[PBEsol] O3 Sc1 Y1(11-20) surface (P3m1, No. 156), 3.5 Å thin film: IP = 5.07 eV
[r2SCAN+rVV10] CoNi (R-3m): computed band gap E_g = 0.00 eV
[PBE] CaF2-type CoSi2, neutral Co antisite on the Si site (CoSi), cell size N_atoms = 24: average DOS within approximately ±0.4 eV of the Fermi level = 0.426 states/eV per atom, spin polarization P close to the Fermi level = -0.78 %, net magnetic moment of the simulation cell (spin only) = 1.075 μ_B, maximum local spin moment = 0.876 μ_B
[r2SCAN+D3(BJ)] Sb4SSe2Te3 (Cm): formation energy per atom = -0.22 eV per atom
[PBEsol] ordered HgTe0.25S0.75 (P-43m, No. 215): shear modulus (VRH average) = 13.80 GPa, E_VRH = 38.15 GPa, highest zone-center phonon frequency of the computed cell = 246.7 cm⁻¹, ΔH_mix relative to HgTe (F-43m) and HgS (F-43m) = 24.06 meV per atom, polycrystalline Poisson's ratio ν (Hill average) = 0.383, polycrystalline longitudinal elastic wave velocity v_l = 3.069 km s⁻¹
[HSE06@PBE] Li2SiO3 (Cmc21): computed direct band gap = 7.516 eV
[PBE] Al2 Co1 Ni2(010) surface (Imm2, No. 44), 7.0 Å thin film: E_surf = 1.99 J/m2
[PET-OMAD-S (machine-learned potential)] rocksalt PbSe (Fm-3m, No. 225): V/N = 28.4 Å³/atom; vs lab value: volume 28.71 Å³/atom (diffraction)
[optB88-vdW] C1 Ge1 Si5 Sn1 (P1, No. 1): average DOS within approximately ±0.4 eV of the Fermi level = 0.140 states/eV per atom
[PBE] ordered W0.5Mo0.5Si2 (C2/m, No. 12): formation energy per atom = -0.41 eV per atom
[LDA] B2 Lu1, (11-20) slab, ca. 10 Å thick: average DOS within approximately ±0.2 eV of the Fermi level = 0.411 states/eV per atom
[PET-OMAD-S (machine-learned potential)] Al1 In1 N1 Sb1 (P3m1, No. 156) (remark: without LO-TO splitting): highest phonon wavenumber at q = 0 (without LO–TO splitting) = 656 cm⁻¹